DFT results

Q: What does r²SCAN give for Ti3NbGa (P21/m)?
A: The total magnetic moment per atom is 0.3 μ_B/atom.

Q: What does r2SCAN+rVV10 give for FeC6N2H4Br2 (Pmc21, No. 26)?
A: The total magnetic moment per atom is 0.0 μ_B/atom.

Q: What does r²SCAN give for Nb3VIr4 (P2/m, No. 10)?
A: The total magnetic moment per atom is 0.1 μ_B/atom.

Task: estimate the r²SCAN result for Sc2Mg3 (P4/mmm, No. 123).
Answer: total magnetic moment per atom 0.0 μ_B/atom

Task: estimate the r²SCAN result for Mn3Pd4Ag (Pmmm, No. 47).
Answer: total magnetic moment per atom 0.6 μ_B/atom

Q: What does r2SCAN+rVV10 give for AgSe2Br6 (P-1, No. 2)?
A: The total magnetic moment per atom is 0.0 μ_B/atom.

Q: What does r²SCAN give for K2Os3NbO12 (C2)?
A: The total magnetic moment per atom is 0.0 μ_B/atom.

Q: What does r2SCAN+U+rVV10 give for HgFe2Cl8 (C2/m, No. 12)?
A: The total magnetic moment per atom is 0.0 μ_B/atom.

Q: What does r²SCAN give for quadruple perovskite SrCu3Ru4O12?
A: The total magnetic moment per atom is 0.2 μ_B/atom.

Task: estimate the r²SCAN result for La4SnGe (P21/m).
Answer: total magnetic moment per atom 0.0 μ_B/atom

Task: estimate the r2SCAN+U+rVV10 result for LiCaMnCl5 (C2/c, No. 15).
Answer: total magnetic moment per atom 0.0 μ_B/atom

Q: What does r2SCAN+U give for Ra3Ti3O8 (P-1, No. 2)?
A: The total magnetic moment per atom is 0.0 μ_B/atom.

Q: What does r2SCAN+rVV10 give for CrSnS2 (Cm, No. 8)?
A: The total magnetic moment per atom is 0.0 μ_B/atom.

Q: What does r2SCAN+U give for NaLiNpBr6 (P-31c)?
A: The total magnetic moment per atom is 0.3 μ_B/atom.

Q: What does r2SCAN+U give for K3Ra2UO6 (C2/m, No. 12)?
A: The total magnetic moment per atom is 0.1 μ_B/atom.

Q: What does r2SCAN+rVV10 give for K3Ac3US8 (R-3m)?
A: The total magnetic moment per atom is 0.0 μ_B/atom.

Q: What does r2SCAN+U give for Sr2FeReO6 (strontium iron rhenium oxide) (C2/m, No. 12)?
A: The total magnetic moment per atom is 0.3 μ_B/atom.
As measured, Sr2FeReO6 (double perovskite, I4/m) has a saturation moment per atom of 0.27 μB.

Task: estimate the r²SCAN result for BaCoGe (C2/m, No. 12).
Answer: total magnetic moment per atom 0.0 μ_B/atom

Q: What does r2SCAN+U give for CsV2O5 (P21/c)?
A: The total magnetic moment per atom is 0.0 μ_B/atom.

Task: estimate the r²SCAN result for CoNi5Pd12 (Cmmm, No. 65).
Answer: total magnetic moment per atom 0.6 μ_B/atom

Task: estimate the r²SCAN result for FeNi6Pt12 (R-3, No. 148).
Answer: total magnetic moment per atom 0.6 μ_B/atom

Task: estimate the r²SCAN result for KCu2InF8 (I422, No. 97).
Answer: total magnetic moment per atom 0.0 μ_B/atom

Task: estimate the r²SCAN result for RhCu2 (Cm, No. 8).
Answer: total magnetic moment per atom 0.0 μ_B/atom

Q: What does r²SCAN give for GdMn2Ge2 (I4/mmm, No. 139)?
A: The total magnetic moment per atom is 0.0 μ_B/atom.
In the lab, it shows a saturation moment per atom of 0.62 μB (tetragonal ThCr2Si2-type, 5 K, vibrating sample magnetometry).

Q: What does r2SCAN+rVV10 give for BaAgCu2Cl6 (P-1, No. 2)?
A: The total magnetic moment per atom is 0.1 μ_B/atom.

Q: What does r²SCAN give for EuPdSn (Pnma, No. 62)?
A: The total magnetic moment per atom is 0.0 μ_B/atom.

Task: estimate the r2SCAN+U result for Fe15O16 (P1, No. 1).
Answer: total magnetic moment per atom 0.1 μ_B/atom

Q: What does r2SCAN+rVV10 give for AgNb3VS8 (R3m, No. 160)?
A: The total magnetic moment per atom is 0.2 μ_B/atom.

Task: estimate the r²SCAN result for Sc5Ni2Bi (I4/mcm).
Answer: total magnetic moment per atom 0.1 μ_B/atom

Q: What does r²SCAN give for juangodoyite Na2Cu(CO3)2?
A: The total magnetic moment per atom is 0.1 μ_B/atom.

Task: estimate the r²SCAN result for SrLaSi2 (Cmcm).
Answer: total magnetic moment per atom 0.0 μ_B/atom

Q: What does r²SCAN give for TlBi2PuO8 (C2/m)?
A: The total magnetic moment per atom is 0.0 μ_B/atom.